Simulation summary

CoNi₃GeSi₃ in R3, #146 was studied in DFT-PBEsol, where its a-axis length equals 6.338 Å, its c lattice constant equals 7.781 Å, its theoretical density equals 7.211 g/cm^3, its average nearest-neighbor distance equals 2.348 Å and its average distance between Ni and its 13 nearest neighbours equals 2.568 Å.

PdNiCu in I4mm, #107 was studied in DFT-r2SCAN, where its a-axis length equals 2.674 Å, its c lattice constant equals 10.39 Å, its theoretical density equals 10.22 g/cm^3, its average nearest-neighbor distance equals 2.511 Å and its min. internuclear distance equals 2.472 Å.

Within DFT-PBEsol, Al substituting for Si in ErCo2Si2 in I4/mmm (25% Al) is found to have an a-axis length of 3.869 Å, a c lattice constant of 9.702 Å, an average bond length at the dopant site (5 nearest neighbors) of 2.366 Å and an atomic volume change ΔΩ/Ω0 of 3.081 %.

CsPd2F5 in C2/c was studied in DFT-r2SCAN, where its a-axis length equals 10.14 Å, its lattice parameter b equals 11.19 Å and its c lattice constant equals 6.202 Å.

Within DFT-r2SCAN, P substituting for O in delafossite AgAlO2 in R-3m (1 in 26) is found to have an a-axis length of 2.897 Å, a c lattice constant of 18.70 Å, an average bond length at the dopant site (4 nearest neighbors) of 2.336 Å and an atomic volume change ΔΩ/Ω0 of 2.941 %.

Na₂PtS₂ in Immm, #71 was studied in DFT-r2SCAN, where its a-axis length equals 3.526 Å, its lattice parameter b equals 6.702 Å, its c lattice constant equals 8.419 Å, its theoretical density equals 5.094 g/cm^3, its average nearest-neighbor distance equals 2.604 Å and its min. internuclear distance equals 2.358 Å.

Within DFT-r2SCAN, Cd₆SSe₂Te₃ in P4̄m2, #115 is found to have an a-axis length of 4.468 Å and a c lattice constant of 18.80 Å.

Within DFT-r2SCAN, LaLuO₃ in R3̄, #148 is found to have an a-axis length of 5.898 Å and a c lattice constant of 15.46 Å.

Within DFT-r2SCAN, TaNbAsP in Pc, #7 is found to have an a-axis length of 4.795 Å, a lattice parameter b of 9.589 Å and a c lattice constant of 6.273 Å.

Within DFT-r2SCAN, the Pt(Sn) defect in α-Sn in Fd3̄m, #227 (site fraction 1/32) is found to have an a-axis length of 6.535 Å, an average bond length at the dopant site (4 nearest neighbors) of 2.593 Å and an atomic volume change ΔΩ/Ω0 of -1.452 %.

Within DFT-PBEsol, the Ge(Ga) defect in MoMnGaC in P3̄m1, #164 (site fraction 1/8) is found to have an a-axis length of 2.955 Å, a c lattice constant of 12.60 Å, an average bond length at the dopant site (12 nearest neighbors) of 2.799 Å and an atomic volume change ΔΩ/Ω0 of -0.129 %.

Within DFT-PBEsol, Hf substituting for Ga in FeCo2Ga in Fm-3m (12.5% Hf) is found to have an a-axis length of 5.699 Å, an average bond length at the dopant site (8 nearest neighbors) of 2.516 Å and an atomic volume change ΔΩ/Ω0 of 2.092 %.

Within DFT-r2SCAN, a vanadium-on-niobium substitution in NbAs₂ in C2/m, #12 (site fraction 1/16) is found to have an a-axis length of 9.355 Å, a lattice parameter b of 3.412 Å, a c lattice constant of 7.818 Å, an average bond length at the dopant site (11 nearest neighbors) of 2.819 Å and an atomic volume change ΔΩ/Ω0 of -0.717 %.

Within DFT-r2SCAN, MgB₂C₂ in Pnnm, #58 is found to have an a-axis length of 4.617 Å, a lattice parameter b of 7.201 Å and a c lattice constant of 2.765 Å.

Within DFT-r2SCAN, Ti₃Mo₄RuN₈ in Cm, #8 is found to have an a-axis length of 22.68 Å, a lattice parameter b of 2.873 Å and a c lattice constant of 4.928 Å.

Within DFT-r2SCAN, the W(Mo) defect in TiTaMoRu in F4̄3m, #216 (site fraction 1/8) is found to have an a-axis length of 6.291 Å, an average bond length at the dopant site (8 nearest neighbors) of 2.731 Å and an atomic volume change ΔΩ/Ω0 of 0.089 %.

VMoPt₁₄ in P4/mmm, #123 was studied in DFT-r2SCAN, where its a-axis length equals 5.523 Å and its c lattice constant equals 7.941 Å.

Within DFT-r2SCAN, MgSn₂HgTe₄ in P2/m, #10 is found to have an a-axis length of 7.607 Å, a lattice parameter b of 4.361 Å and a c lattice constant of 7.716 Å.

As measured, Sn2TiO4 (P42/mbc) has a = 8.492, c = 5.923 Å (X-ray diffraction). Within DFT-PBEsol, Sn₂TiO₄ in P4₂/mbc, #135 is found to have an a-axis length of 8.475 Å and a c lattice constant of 5.918 Å.

Within DFT-r2SCAN, SnTaO₃ in C2, #5 is found to have an a-axis length of 5.292 Å, a lattice parameter b of 9.215 Å and a c lattice constant of 7.056 Å.

Within DFT-HSE06, V substituting for Ti in Hf2ZrTiO8 in P-42m (1 in 4) is found to have an a-axis length of 5.053 Å, a c lattice constant of 5.039 Å, an average bond length at the dopant site (4 nearest neighbors) of 1.820 Å and an atomic volume change ΔΩ/Ω0 of -0.095 %.

Experimentally, Ba3Fe3Si2TaO14 (P321) has a = 8.523, c = 5.235 Å (295 K, X-ray powder diffraction). Within DFT-r2SCAN, Fe-langasite Ba₃Fe₃Si₂TaO₁₄ (remark: not the ground state) is found to have an a-axis length of 8.583 Å and a c lattice constant of 5.244 Å.

The Zr(Ta) defect (site 2 of 2) in Ta₄GaGeC₂ in P6̄m2, #187 (site fraction 1/16) was studied in DFT-r2SCAN, where its a-axis length equals 3.188 Å, its c lattice constant equals 12.99 Å, its average bond length at the dopant site (3 nearest neighbors) equals 2.276 Å and its atomic volume change ΔΩ/Ω0 equals 0.963 %.

Within DFT-r2SCAN, BaIr₂Ga₉ in P6/mmm, #191 is found to have an a-axis length of 8.131 Å and a c lattice constant of 4.027 Å.

The Sb(Bi) defect in a sheet of Pd₅BiSe₂ (site fraction 1/4) was studied in DFT-r2SCAN, where its a-axis length equals 4.164 Å, its thickness between the outermost atoms equals 6.619 Å, its average bond length at the dopant site (12 nearest neighbors) equals 2.841 Å and its relative change in area per atom equals -0.528 %.

Within DFT-r2SCAN, the Ti(Nb) defect (next to 3 C) in Nb₄Al₂CN in P3̄m1, #164 (site fraction 1/16) is found to have an a-axis length of 3.037 Å, a c lattice constant of 14.19 Å, an average bond length at the dopant site (3 nearest neighbors) of 2.116 Å and an atomic volume change ΔΩ/Ω0 of -0.472 %.

SnGeO₃ in Cmcm, #63 was studied in rev-vdW-DF2, where its a-axis length equals 2.940 Å, its lattice parameter b equals 11.32 Å, its c lattice constant equals 7.570 Å, its theoretical density equals 6.306 g/cm^3, its average nearest-neighbor distance equals 2.015 Å and its average distance between Ge and its 6 nearest neighbours equals 1.949 Å.

Within HSE06+D3, the Al(Ga) defect in GaSBr in Pmn2₁, #31 (site fraction 1/8) is found to have an a-axis length of 3.707 Å, a lattice parameter b of 8.170 Å, a c lattice constant of 5.299 Å, an average bond length at the dopant site (4 nearest neighbors) of 2.277 Å and an atomic volume change ΔΩ/Ω0 of 0.369 %.

The Co(Ni) defect in Y₂NiZn in Fm3̄m, #225 (site fraction 1/8) was studied in DFT-r2SCAN, where its a-axis length equals 6.923 Å, its average bond length at the dopant site (8 nearest neighbors) equals 2.980 Å and its atomic volume change ΔΩ/Ω0 equals -0.250 %.

SrCu₂O₄ in I4₁/a, #88 was studied in DFT-HSE06, where its a-axis length equals 5.968 Å and its c lattice constant equals 9.406 Å.

Mg₃Zn₅S₅Se₃ in P3m1, #156 was studied in DFT-r2SCAN, where its a-axis length equals 3.957 Å and its c lattice constant equals 25.85 Å.

The Sc(Ta) defect in Ta₂VRh in P4₂/mmc, #131 (site fraction 1/16) was studied in DFT-r2SCAN, where its a-axis length equals 5.074 Å, its c lattice constant equals 4.956 Å, its average bond length at the dopant site (14 nearest neighbors) equals 2.938 Å and its atomic volume change ΔΩ/Ω0 equals 0.242 %.